Calculated properties

Task: estimate the PBE result for lithium bismuthate (LiBiO3) (R-3).
Answer: hole mass (harmonic mean over directions) 3.931 m_e, elastic constant C11 154.1 GPa, elastic constant C12 71.43 GPa, elastic constant C13 11.83 GPa and elastic constant C33 69.05 GPa

Task: estimate the MACE-MPA-0 (machine-learned potential) result for SrCa2Cu3O6 (Cmmm).
Answer: shear modulus (Hill average) 66.18 GPa and Young's modulus (Hill average) 168.2 GPa

Task: estimate the GFN1-xTB (tight binding) result for W4S7Se (P3m1).
Answer: electron effective mass 0.60 electron masses

Task: estimate the HSE06 result for a sheet of W2Se3Te (+3.2% biaxial strain in its plane) (remark: doubtful).
Answer: ionization energy 5.3 eV

Q: What does PBE+D3(BJ) give for scandium monoselenide (ScSe) (P-3m1) (under biaxial strain of +2% in the (0001) plane)?
A: The strain normal to the (0001) plane is -1.514 %.

Q: What does r²SCAN give for IrHf2VO8 (Cmm2)?
A: The density is 8.886 g/cm³, the mean distance to the nearest neighbour is 1.943 Å, the lattice constant a is 6.639 Å, the lattice constant b is 6.687 Å, the lattice constant c is 6.130 Å and the mean distance from the V site to its 6 nearest neighbours is 1.905 Å.

Q: What does r²SCAN give for CaSrHfSnO6 (Pmmm) (remark: doubtful)?
A: The hole mass (harmonic mean over directions) is 1.210 m_e.

Task: estimate the PBEsol result for Hf2ZrSi3O12 (P1).
Answer: density 4.023 g/cm³, mean distance to the nearest neighbour 1.711 Å, lattice constant a 5.594 Å, lattice constant b 5.780 Å and mean distance from the Hf site to its 4 nearest neighbours 1.944 Å

Q: What does PBE+D3(BJ) give for PtS2 (P-3m1)?
A: The volume is 17 Å³ per atom.
Experimentally, it has a volume of 18.26 Å³/atom (diffraction).

Task: estimate the PBEsol result for Co5Ge2Si3 (P4/mmm) ((001) in-plane biaxial strain of +2.25%, no out-of-plane cell relaxation).
Answer: mean distance to the nearest neighbour 2.427 Å, shortest distance from Si to its first shell of neighbours 2.367 Å and longest distance from Si to its first shell of neighbours 2.442 Å

Task: estimate the PET-MAD-S 1.6 (machine-learned potential) result for antiperovskite Ca3PbO (Pm-3m).
Answer: lowest optical phonon at the zone centre (negative if imaginary) 108.0 cm⁻¹

Task: estimate the PW91 result for a nanosheet of platinum ditelluride (PtTe2).
Answer: lowest optical phonon at the zone centre (negative if imaginary) 125.1 cm⁻¹